orthorhombic perovskite EuRhO3: theory against experiment

### Volume
| source | value | notes |
|---|---|---|
| expt. | 11.71 Å³/atom | 294 K, diffraction |
| GGA-PBE | 12.15 Å³/atom | calculated |
| r²SCAN | 11.86 Å³/atom | calculated |